Computed values

Q: What does HSE06+D3(BJ) give for C10H4Cl5NO2S (space group No. 2) ([001] axis strained by -3%, remaining dimensions unchanged)?
A: The calculated minimum direct energy gap is 3.290 eV, the energy relative to the unstrained structure is 0.772 meV per atom and the axial stress under uniaxial loading (tensile positive) is -0.577 GPa.

Q: What does HSE06+D3 give for fcc Ar (space group No. 225) (ε_biax = +1.6% in the (111) plane, all other strains zero)?
A: The calculated minimum direct energy gap is 10.16 eV, the energy relative to the unstrained structure is -0.522 meV per atom and the mean in-plane stress (negative in compression) is 0.074 GPa.
Measurements on unstrained Ar (fcc, Fm-3m) find a band gap of 14.19 eV.

Q: What does DFT-LDA give for C29H23OP (space group Cc) (at 1 GPa)?
A: The calculated minimum direct energy gap is 3.403 eV.

Task: estimate the HSE06 hybrid DFT result for Y3Sc3Al2N8 (space group No. 160) (+0.75% uniaxial deformation along [1-100]).
Answer: calculated minimum direct energy gap 1.846 eV, energy relative to the unstrained structure 0.569 meV per atom and axial stress under uniaxial loading (tensile positive) 2.056 GPa

Task: estimate the HSE06+D3(BJ) result for Pb4H6Cl10Si4 (space group No. 2) ([100] axis strained by -3.6%, remaining dimensions unchanged).
Answer: calculated minimum direct energy gap 3.004 eV

Task: estimate the DD-r²SCANH result for Mg2NaAlTe4 (space group No. 121).
Answer: calculated minimum direct energy gap 3.712 eV

Task: estimate the DFT (PBEsol) result for LiCd2GaTe4 (space group I-4).
Answer: calculated minimum direct energy gap 1.032 eV

Task: estimate the Hartree-Fock result for C5H5NO3 (space group No. 62) (at p = 4 GPa).
Answer: calculated minimum direct energy gap 11.35 eV

Q: What does r²SCAN0 give for Pb3Si3N8 (space group No. 174) (same cell size and shape as Ge3Si3N8)?
A: The calculated minimum direct energy gap is 2.328 eV.

Q: What does HSE06 hybrid DFT give for NaGaO2 (space group No. 194) (remark: doubtful: differences from other cells or methods may come from unequal k-meshes, smearings or other settings)?
A: The calculated minimum direct energy gap is 2.824 eV.

Task: estimate the HSE06 hybrid DFT result for Pb2CdSnTe4 (space group No. 160) (-0.5% uniaxial deformation along [0001]) (remark: doubtful: the cell may not be fully relaxed).
Answer: calculated minimum direct energy gap 0.943 eV and energy relative to the unstrained structure 0.262 meV per atom

Task: estimate the HSEsol+SOC result for 4BS (Pb5SO8).
Answer: calculated minimum direct energy gap 3.147 eV

Q: What does GW (G0W0 from PBE) give for InAlP2 (space group No. 115) ([001] axis strained by +3%, remaining dimensions unchanged)?
A: The calculated minimum direct energy gap is 2.236 eV.
Measurements on Al0.5In0.5P (alloy, F-43m) find a smallest direct gap of 2.69 eV (film, 5 K).

Task: estimate the r2SCAN meta-GGA result for TiSiO4 (space group No. 65) (same cell size and shape as GeSiO4).
Answer: calculated minimum direct energy gap 1.552 eV

Q: What does PBEsol+D3 give for Ag2GaAsSe4 (space group No. 82)?
A: The calculated minimum direct energy gap is 1.170 eV.

Q: What does HSE06 hybrid DFT give for In3Al2N5 (space group No. 12)?
A: The calculated minimum direct energy gap is 2.816 eV.
Experimentally, Al0.40In0.60N (alloy, P63mc) has an optical gap of 2.3 eV (film, 298 K, apparent gap, high residual carrier concentration, optical transmittance).

Q: What does B1WC give for Cd2SeTe (space group No. 160) (same cell size and shape as Hg2SeTe)?
A: The calculated minimum direct energy gap is 0.993 eV.

Q: What does HSE06 hybrid DFT give for K2ZrCu2S4 (space group C2/m) (on the lattice of K2ThCu2S4)?
A: The calculated minimum direct energy gap is 1.315 eV.

Q: What does DSH give for C20H8S2 (space group No. 14)?
A: The calculated minimum direct energy gap is 3.562 eV.

Task: estimate the WC result for Al2Te3 (space group No. 109).
Answer: calculated minimum direct energy gap 1.891 eV
In experiments on Al2Te3 (wurtzite, P63mc), the optical gap is 2.2 eV (300 K).

Task: estimate the HSE06 hybrid DFT result for ZrMo2O8 (space group P-3m1) (+2% uniaxial strain along [11-20], other dimensions held).
Answer: calculated minimum direct energy gap 4.586 eV

Task: estimate the r2SCAN meta-GGA result for Hg3Zn3S4Se2 (space group P3m1) (-0.75% uniaxial strain along [11-20]).
Answer: calculated minimum direct energy gap 0.168 eV

Task: estimate the QSGW result for InAlPAs (space group No. 156).
Answer: calculated minimum direct energy gap 1.929 eV

Task: estimate the r2SCAN meta-GGA result for HfGeO4 (space group No. 88) (under +4.5% shear between [110] and [001]).
Answer: calculated minimum direct energy gap 5.027 eV

Task: estimate the HSE06@PBE result for W3MoO12 (space group No. 47) ((010) biaxial strain, ε = +0.8%).
Answer: calculated minimum direct energy gap 1.978 eV

Task: estimate the r²SCAN+rVV10 result for Pb3STeSe (space group C2/m).
Answer: calculated minimum direct energy gap 0.667 eV

Task: estimate the DFT (PBEsol) result for Hf2ZrNi4As4 (space group I-42m).
Answer: calculated minimum direct energy gap 0.834 eV

Task: estimate the HSE06 hybrid DFT result for Sr2BiSbO6 (space group No. 148) (at p = 12 GPa).
Answer: calculated minimum direct energy gap 4.314 eV and hole effective mass (harmonic mean over directions) 0.928 m_e

Q: What does DFT-LDA give for Ga8Se5S3 (space group P3m1)?
A: The calculated minimum direct energy gap is 0.933 eV.

Q: What does r²SCAN+D3(BJ) give for InGeTe3 (space group R-3) (-4.5% biaxial strain in the (0001) plane, other dimensions held)?
A: The calculated minimum direct energy gap is 0.293 eV.

Task: estimate the sX-LDA result for WMoS6 (space group P3m1) (remark: doubtful: the gap is so narrow that the bands may be crossed or inverted).
Answer: calculated minimum direct energy gap 0.137 eV

Q: What does r²SCAN0 give for Cu3ScAl2Se6 (space group No. 5)?
A: The calculated minimum direct energy gap is 3.420 eV.